First-principles data

We ran revPBE+D3 on monticellite (CaMgSiO4) (Pnma) and found that its C33 is 219 GPa, its C44 is 61.2 GPa and its C66 is 47.8 GPa. When yttrium gallium garnet (Y3Ga5O12) is calculated with optB86b-vdW, the C33 is 268 GPa, the C44 is 87.2 GPa and the C66 is 87.2 GPa. Experiment gives Y3Ga5O12 (Ia-3d) a C44 of 95.52 GPa (garnet, single crystal). We ran r2SCAN0 on hauerite (MnS2) (Pa-3) and found that its C33 is 125 GPa, its C44 is 37.5 GPa and its C66 is 37.5 GPa. When layered LiCoO2 (R-3m) is calculated with DFT (LDA), the C33 is 240 GPa, the C44 is 67.1 GPa and the C66 is 136 GPa. We ran RPBE on rock-salt YbS (Fm-3m) and found that its C33 is 135 GPa, its C44 is 36.1 GPa and its C66 is 36.1 GPa. When fcc Ca is calculated with DFT-r2SCAN, the C33 is 22.5 GPa, the C44 is 16.3 GPa and the C66 is 16.3 GPa. When it is measured, the C44 is 14 GPa (single crystal). When Al is calculated with optB88-vdW, the C33 is 98.7 GPa, the C44 is 23.0 GPa and the C66 is 23.0 GPa. Measurements on Al (Fm-3m) find a C44 of 28.5 GPa (fcc). We ran AM05 on AlB2-type ScB2 and found that its C33 is 387 GPa, its C44 is 198 GPa and its C66 is 234 GPa. When tetragonal YCrO4 (I4_1/amd) is calculated with r2SCAN+U, the C33 is 319 GPa, the C44 is 51.1 GPa and the C66 is 16.6 GPa. We ran optB88-vdW on Ge and found that its C33 is 103 GPa, its C44 is 55.6 GPa and its C66 is 55.6 GPa. In experiments on it, the C44 is 67.3 GPa (diamond structure, elastic wave velocity). We ran revTPSS on CoP3 (Im-3) and found that its C33 is 337 GPa, its C44 is 116 GPa and its C66 is 116 GPa. We ran LAK on villiaumite (NaF) and found that its C33 is 144 GPa, its C44 is 26.9 GPa and its C66 is 26.9 GPa. Experimentally, NaF (Fm-3m) has a C44 of 28.2 GPa (B1, single crystal, 298 K, adiabatic). We ran r2SCAN+D3 on C49 ZrSi2 and found that its C33 is 309 GPa, its C44 is 116 GPa and its C66 is 121 GPa. When spinel Sn3N4 (Fd-3m) is calculated with B3LYP, the C33 is 269 GPa, the C44 is 140 GPa and the C66 is 140 GPa. When HgIn2Te4 (I-42m) is calculated with rVV10, the C33 is 37.1 GPa, the C44 is 16.7 GPa and the C66 is 22.5 GPa. Measurements on it find a C33 of 44.7 GPa (defect stannite, single crystal, 77 K, ultrasonic), a C44 of 21.4 GPa (defect stannite, single crystal, 77 K, ultrasonic) and a C66 of 24.1 GPa (defect stannite, single crystal, 77 K, ultrasonic). When fluorite CdF2 (Fm-3m) is calculated with DFT-r2SCAN, the C33 is 191 GPa, the C44 is 24.0 GPa and the C66 is 24.0 GPa. Experiment gives it a C44 of 21.8 GPa. When cubic Hf3N4 (I-43d) is calculated with BEEF-vdW, the C33 is 383 GPa, the C44 is 105 GPa and the C66 is 105 GPa. When Ni is calculated with revPBE, the C33 is 261 GPa, the C44 is 125 GPa and the C66 is 125 GPa. In experiments on it, the C44 is 123.5 GPa (fcc, single crystal, 300 K). When hcp Tc (P6_3/mmc) is calculated with DFT-r2SCAN, the C33 is 575 GPa, the C44 is 113 GPa and the C66 is 126 GPa. We ran B3LYP on W and found that its C33 is 537 GPa, its C44 is 149 GPa and its C66 is 149 GPa. Measurements on it find a C44 of 161 GPa (bcc, single crystal, 298 K). When half-Heusler ZrNiSn (F-43m) is calculated with vdW-DF3-opt2, the C33 is 246 GPa, the C44 is 68.4 GPa and the C66 is 68.4 GPa. We ran SCAN on chalcopyrite ZnSnP2 (I-42d) and found that its C33 is 116 GPa, its C44 is 56.8 GPa and its C66 is 56.4 GPa. We ran revPBE+D3 on bixbyite In2O3 (Ia-3) and found that its C33 is 223 GPa, its C44 is 56.4 GPa and its C66 is 56.4 GPa. We ran revPBE on hexagonal Cs2W3O9(TeO3) (P6_3) and found that its C33 is 27.5 GPa, its C44 is 8.7 GPa and its C66 is 30.8 GPa. When TiN is calculated with r2SCANh, the C33 is 639 GPa, the C44 is 187 GPa and the C66 is 187 GPa. Measurements on TiN (Fm-3m) find a C44 of 163 GPa (cubic). When K2NiF4-type Sr2RuO4 is calculated with HSE06+D3, the C33 is 285 GPa, the C44 is 64.5 GPa and the C66 is 62.3 GPa. As measured, it has a C33 of 257.2 GPa (tetragonal layered perovskite, single crystal, 4 K, resonant ultrasound spectroscopy), a C44 of 65.7 GPa (300 K, resonant ultrasound spectroscopy) and a C66 of 65.5 GPa (tetragonal layered perovskite, single crystal, 4 K, resonant ultrasound spectroscopy). We ran rev-vdW-DF2 on hexagonal CuH (P6_3mc) and found that its C33 is 151 GPa, its C44 is 33.0 GPa and its C66 is 32.3 GPa. We ran PBE+D3 on C15 ZrMo2 (Fd-3m) and found that its C33 is 270 GPa, its C44 is 68.0 GPa and its C66 is 68.0 GPa. When LaNiO2 (P4/mmm) is calculated with MS2, the C33 is 244 GPa, the C44 is 50.4 GPa and the C66 is 90.5 GPa. We ran LAK on Ti2GeC MAX phase (P6_3/mmc) and found that its C33 is 312 GPa, its C44 is 128 GPa and its C66 is 111 GPa. When CoPdO2 delafossite is calculated with HSE06+D3, the C33 is 688 GPa, the C44 is 65.5 GPa and the C66 is 118 GPa. We ran vdW-DF3-opt2 on pyrochlore Y2Ti2O7 and found that its C33 is 346 GPa, its C44 is 101 GPa and its C66 is 101 GPa. When Y2Ti2O7 (Fd-3m) is measured, the C44 is 97.2 GPa (at room temperature, by resonant ultrasound spectroscopy, on a single crystal).